| formula | space group | case | method | calculated band gap [eV] | expt. |
|---|---|---|---|---|---|
| NaRb<sub>5</sub>O<sub>2</sub>Te | P4/mmm | - | DFT (PBEsol) | 0.61 | - |
| Ba4BiTe2I | I4/mmm | - | TPSS | 0.61 | - |
| layered MoLiO<sub>2</sub> | R-3m | external pressure of 4 GPa | HSE06 hybrid DFT | 0.00 | - |
| Mg2GaSi | Amm2 | -2.25% uniaxial strain along [100] | HSE06 hybrid DFT | 0.00 | - |
| TiGeSi | Imm2 | - | r2SCAN meta-GGA | 0.00 | - |
| Ti<sub>3</sub>Si<sub>5</sub>C<sub>8</sub> | P3m1 | - | DFT (PBEsol) | 0.69 | - |
| WBiBaNaO<sub>6</sub> | F-43m | - | DD-PBE0 | 2.95 | - |
| ordered In<sub>0.25</sub>Ga<sub>0.25</sub>Al<sub>0.5</sub>N | P3m1 | - | HISS | 3.05 | - |
| AuCaB | P-6m2 | - | HISS | 0.00 | - |
| Al<sub>3</sub>NiHf<sub>2</sub> | R-3m | - | DFT (PBEsol) | 0.00 | - |
| TiRuAl4 | Cmmm | - | HISS+SOC | 0.00 | - |
| ZnLiN | R3m | - | HSE06 hybrid DFT | 0.00 | ZnLiN (F-43m): band gap = 1.98 eV (photoacoustic spectroscopy) |
| ordered Ta<sub>0.5</sub>Nb<sub>0.5</sub>Cr<sub>2</sub> | I-4m2 | - | HSE12s | 0.00 | - |
| Al<sub>3</sub>Cu<sub>2</sub>PdZr<sub>3</sub> | P-62m | - | HSE12s+SOC | 0.00 | - |
| ScPtAg | I4mm | - | rev-vdW-DF2 | 0.00 | - |
| Mo3Ge4Si2 | C222 | - | HSE06 hybrid DFT | 0.30 | - |
| MgP<sub>2</sub>O<sub>6</sub> | P-31m | - | r2SCAN0 | 9.69 | - |
| In<sub>3</sub>AsS<sub>2</sub> | Immm | lattice parameters set to Sc<sub>3</sub>AsS<sub>2</sub> values | HSE06 hybrid DFT | 0.00 | - |
| OsRb<sub>2</sub>O<sub>2</sub>F<sub>4</sub> | C2/m | shear strain of +0.75% between the [010] and [100] directions | HISS | 4.19 | - |
| NiCrBaAs<sub>2</sub> | I-4m2 | external pressure of 16 GPa | PBEsol+DMFT | 0.00 | - |
| Zn<sub>2</sub>Ba<sub>2</sub>OSe<sub>2</sub>F<sub>2</sub> | I4/mmm | - | TASK | 3.04 | - |
| ZnBiAsSe | R3m | - | MVS | 0.62 | - |
| La6Sb3Se2S | C2/m | +3% uniaxial strain along [010], other dimensions held | DFT (PBEsol) | 0.00 | - |
| Cu<sub>5</sub>Mg | P6/mmm | - | HSE06 hybrid DFT | 0.00 | - |